Calculated properties

Crystal	Symmetry	System	Functional	Computed band-gap energy [eV]	experiment
Al4SbAs3	No. 215	-	r²SCAN+D3(BJ)	1.07	-
CsCNS	No. 62	(100) surface, 4.0 Å film	PBE0@PBE	5.90	-
NbNiAl2	No. 119	-	r2SCAN meta-GGA	0.00	-
ZrSiC2	R3m	(11-20) surface, 9.9 Å film	HSE06@PBE	1.50	-
ZnSiN2 (zinc silicon nitride)	No. 156	(11-20) surface, 4.6 Å film	HSE06@PBE	2.53	-
In2AsSb	No. 115	-	B3LYP	0.00	InAs0.50Sb0.50 (alloy, zinc blende, F-43m): band gap 0.11 eV (film, 5 K, magneto-infrared transmission)
Ba2N	R-3m	-	r²SCAN+D3(BJ)+SOC	0.00	band gap 0 eV (metallic, no gap)
WMoO4Br4	No. 6	freestanding sheet, 2 layers	HSE06@PBE	2.17	-
NaGaTe2	I4/mcm	(101) surface, 10.4 Å film	HSE06@PBE	1.53	-
alpha-stannous sulfide	No. 62	freestanding sheet, 3 layers	HSE06 hybrid DFT	1.72	SnS (Pnma): optical gap 1.81 eV (film, 2 layers, 0.8 nm, optical absorbance)
MoAs2 (molybdenum diarsenide)	No. 12	(100) surface, 15.8 Å film	r2SCAN meta-GGA	0.00	bulk MoAs2 (C2/m): band gap 0 eV (a metal, no gap)
SiGeO4	No. 173	-	HSE06 hybrid DFT	6.11	-